## sanguite (potassium trichlorocuprate(II)), (001)-oriented surface, 8.6 Å film
vdW-DF2 results
remark: not the ground state
magnetic moment per atom: 0.03 Bohr magnetons per atom

## Pt2NiZn (I4/mmm), (100) surface, 3.9 Å film
r²SCAN+SOC results
magnetic moment per atom: 0.31 Bohr magnetons per atom

## CoNi₂ (Immm, #71), (001)-oriented surface, 14.7 Å film
PBEsol results
magnetic moment per atom: 1.01 Bohr magnetons per atom

## Pu2Pt2In (P4/mbm)
HSE06 results
remark: not the ground state
magnetic moment per atom: 2.07 Bohr magnetons per atom

## CoAg₂Cu₃ (P3̄m1, #164)
HSE06 results
remark: doubtful: the cells may be in different spin or electronic states, so their differences needn't come from the stated change
magnetic moment per atom: 0.32 Bohr magnetons per atom

## CrTi₂Te₄, (110)-oriented slab, about 7 Å thick (on the ordered crystal's own axes), with S for the outermost Te
PBEsol results
magnetic moment per atom: 0.53 Bohr magnetons per atom

## KScRu2O6 (Imm2), (100) surface, 11.3 Å film
BEEF-vdW results
magnetic moment per atom: 0.36 Bohr magnetons per atom

## Co₂Ni₃Cu (P4/mmm, #123)
PBEsol results
magnetic moment per atom: 0.82 Bohr magnetons per atom

## FeCo2Ni2 (R3m), (11-20) surface, 7.4 Å film
PBEsol results
magnetic moment per atom: 1.48 Bohr magnetons per atom

## Hf₂NbMn₃ (P4/mmm, #123)
LDA results
magnetic moment per atom: 0.19 Bohr magnetons per atom

## NiBi2O6 (P42/mnm), (001) surface, 9.8 Å film
SOGGA results
magnetic moment per atom: 0.05 Bohr magnetons per atom

## ZrV2SnSe8 (C2)
r²SCAN results
magnetic moment per atom: 0.18 Bohr magnetons per atom

## Fe₃Ge (Fm3̄m, #225)
WC results
magnetic moment per atom: 1.31 Bohr magnetons per atom
experiment: saturation moment per atom = 1.323 μB (saturation magnetisation)

## Sc₃CoIn₂ (P4/mmm, #123)
r²SCAN+rVV10 results
magnetic moment per atom: 0.11 Bohr magnetons per atom

## MnPd2Au3Ni6 (Pmm2)
PBEsol results
remark: doubtful
magnetic moment per atom: 0.58 Bohr magnetons per atom

## CoNiGe (P6̄2m, #189), (101̄0)-oriented surface, 22.8 Å film
r²SCAN+rVV10 results
magnetic moment per atom: 0.41 Bohr magnetons per atom

## FeBiO₄ (I4₁md, #109), (110)-oriented surface, 4.8 Å film
r²SCAN results
magnetic moment per atom: 0.50 Bohr magnetons per atom

## CoPt₃Cu₂ (Pmm2, #25)
r²SCAN results
magnetic moment per atom: 0.46 Bohr magnetons per atom

## GdMn₂Si₂ (I4/mmm, #139), (100)-oriented surface, 3.9 Å film
PBEsol+SOC results
magnetic moment per atom: 2.52 Bohr magnetons per atom

## Cs₂VCl₄Br₂ (I4/mmm, #139), (101)-oriented surface, 11.9 Å film
PBEsol results
magnetic moment per atom: 0.11 Bohr magnetons per atom

## Pt₂Pd₂Ni₅ (C2/m, #12)
optPBE-vdW results
magnetic moment per atom: 0.53 Bohr magnetons per atom

## TaFe4Al3 (P4/mmm), (110) surface, 8.3 Å film
HSE06 results
magnetic moment per atom: 1.12 Bohr magnetons per atom

## MnNi₅ (Cmmm, #65), (100)-oriented surface, 7.0 Å film
r²SCAN results
magnetic moment per atom: 1.29 Bohr magnetons per atom

## VAlF₅ (Immm, #71)
PBEsol results
magnetic moment per atom: 0.43 Bohr magnetons per atom